Computed values

Crystal  Case  Functional  Remark  Highest phonon wavenumber at q = 0 (without LO–TO splitting) [cm-1]  expt.
ilmenite LiNbO₃  +1.2% biaxial strain in the (0001) plane  PET-OMat-S (machine-learned potential)  without LO-TO splitting  741  unstrained LiNbO3 (R-3): highest zone-centre phonon 738 cm⁻¹ (powder, Raman scattering)
Bi₂SeTe₂  2D sheet  PET-OMat-S (machine-learned potential)  without LO-TO splitting  154  -